Simulation summary

## molybdenite (moly disulfide) (No. 194), C$_{S}$–F$_{S}$ pair, 2H polytype, at the measured lattice, charge -1, atom: C with 3 Mo at 1.94 to 1.99 Å and 1 F at 2.51 Å, part of the defect
HSE06 ΔSCF on r2SCAN geometries results
remark: such values missed their lab check
C 1s core-level binding energy shift relative to substitutional C on the S site in charge state -2: 0.84 eV

## amorphous phase of In-Ga-Zn-O with 4:2:3 cation stoichiometry, Zn atom (bonded to 4 O at 1.87 to 2.13 Å), defect-free, melt-quenched sample 6
LAK on r2SCAN geometries results
remark: such values missed their lab check; a learned potential made the glass
C_Q (e²qQ/h) of ⁶⁷Zn: 36.2 MHz

## iridium (No. 225), uniaxial strain ⊥ (100), zero transverse strain
DFT (r2SCAN) results
remark: past the first instability in r2SCAN
strain energy at 30% tensile strain: 1227.5 meV/atom

## orthorhombic LaScO3 (Pnma)
HSE06 on r2SCAN+rVV10 geometries results
computed VBM–CBM gap: 5.87 eV
expt.: band gap 6.0 eV (onset of optical conductivity)